When SnZrPb2O6 [P4mm, #99] (P4mm atomic arrangement with 67% mixed pairs) is calculated with PET-OMat-S (machine-learned potential), the volume is 14.6 Å³ per atom.
We ran PET-MAD-S 1.6 (machine-learned potential) on GaIn5N6 [P3m1, #156] (uniaxially strained by +1% along [0001]) and found that its energy relative to the unstrained cell is 0.945 meV/atom and its uniaxial stress, positive in tension is 2.029 GPa.
We ran PET-MAD-S 1.6+D3(BJ) (machine-learned potential) on HfSi5N8 [Pm] (+3.6% biaxial strain in the (001) plane) and found that its volume is 11.8 Å³ per atom.
We ran DFT (PBE) on ordered Sn0.5Si0.5C [P3m1, #156] and found that its lattice constant a is 3.347 Å, its lattice constant c is 11.04 Å, its density is 5.300 g/cm³ and its mean distance to the nearest neighbour is 1.985 Å.
When B2 RuSi is calculated with DFT (PBE) (remark: doubtful), the density of states within about 0.2 eV of the Fermi level is 0.117 states/eV per atom.
When Ge11Si [Cm, #8] is calculated with r2SCAN meta-GGA, the hole mass (harmonic mean over directions) is 0.069 m_e.
When a free-standing 2D crystal of ScGe2SbSe5 is calculated with HSE06 hybrid DFT (remark: doubtful), the ionization potential is 5.00 eV.
We ran SevenNet-0 (machine-learned potential) on CsCl-type ZrCu (under biaxial strain of +3% in the (111) plane) and found that its energy relative to the unstrained cell is 15.66 meV/atom and its mean in-plane stress, positive in tension is 4.892 GPa.
We ran DFT-LDA on TlAsF6 [R-3] and found that its volume is 13.4 Å³ per atom.
As measured, CsBr (Pm-3m) at ambient pressure has a static permittivity of 6.67. We ran DFT (PBE) on NaCl-type CsBr (at 2 GPa) and found that its static permittivity is 4.9.
When AuPdMgLi [F-43m, #216] is calculated with LDA (VWN), the density of states within about 0.2 eV of the Fermi level is 0.330 states/eV per atom and the mean Fermi velocity is 8.333 10⁵ m/s.
When VSSe [P63mc] is calculated with PBE+D3(BJ), the density of states within about 0.2 eV of the Fermi level is 0.425 states/eV per atom, the spin polarisation near the Fermi level is -33.65 % and the largest spin moment on one atom is 0.753 μB.
When ReTiS4 [P-6m2, #187] is calculated with r2SCAN meta-GGA, the net moment is 0.12 μB per atom.
We ran DFT (PBEsol) on AgZrTeSe [R3m, #160] and found that its lattice constant a is 3.776 Å, its lattice constant c is 22.16 Å, its density is 7.387 g/cm³, its mean distance to the nearest neighbour is 2.798 Å, its shortest distance from Te to its first shell of neighbours is 2.903 Å and its longest distance from Te to its first shell of neighbours is 2.971 Å.
We ran r2SCAN meta-GGA on MgZnSiO4 [Imma] (+1.2% uniaxial strain along [010]) and found that its theoretical band gap is 3.85 eV.
When unstrained CdTe (F-43m) is measured, the highest zone-centre phonon is 141 cm⁻¹ (Raman scattering). We ran PET-OMAD-S (machine-learned potential) on zincblende CdTe (under biaxial strain of -0.5% in the (110) plane) (remark: without LO-TO splitting) and found that its top optical phonon is 145 cm⁻¹.